Calculated properties

Within PBEsol, anatase (titanium(IV) oxide) is found to have a volume of 11 Å³/atom. Experiment gives TiO2 (I41/amd) a volume of 11.17 Å³/atom (diffraction).

Within PBE, NbNi2Zn (space group P4/mmm) is found to have a volume of 13 Å³/atom.

Within PBEsol, ThCr2Si2-type LaCo$_{2}$P$_{2}$ (space group I4/mmm, tetragonal) (nonmagnetic calculation) is found to have a volume of 15 Å³/atom.

Within AM05, Mg$_{10}$GeBi (space group C2, monoclinic) (biaxial ε$_{∥}$ = +0.8%, (001) plane) is found to have a volume of 23 Å³/atom.

Zr$_{3}$MoN$_{4}$ (space group Cmmm, orthorhombic) (under 6 GPa pressure) was studied in r²SCAN, where its volume equals 11 Å³/atom.

Mg$_{2}$Zn$_{2}$STe$_{3}$ (space group Pmm2, orthorhombic) was studied in PBEsol, where its volume equals 28 Å³/atom.

ordered Ta$_{0.2}$Nb$_{0.8}$N (space group P-6m2, hexagonal) (biaxial ε$_{∥}$ = +1.5%, (0001) plane) was studied in PBEsol, where its volume equals 11 Å³/atom.

Within EAM (force field), Ti$_{3}$Al$_{5}$ (space group Pmmm, orthorhombic) is found to have a volume of 17 Å³/atom.